orthorhombic BN (boron nitride) (No. 42), -1% uniaxial strain along [010] | r²SCAN+rVV10 (remark: without LO-TO splitting) | top optical phonon: 1364 cm⁻¹ [experimental value: unstrained BN (hexagonal, AA' stacking, P63/mmc): highest zone-centre phonon 1366 cm⁻¹ (Raman spectroscopy)]
tetragonal FeTiLa2O6 (No. 123) | PET-OMat-S (machine-learned potential) (remark: without LO-TO splitting) | top optical phonon: 665 cm⁻¹
trigonal AlYN2 (No. 156) | PET-OMAD-S (machine-learned potential) (remark: without LO-TO splitting) | top optical phonon: 701 cm⁻¹
monoclinic HfGe4SiN8 (No. 12) | PET-OMat-S (machine-learned potential) (remark: without LO-TO splitting) | top optical phonon: 826 cm⁻¹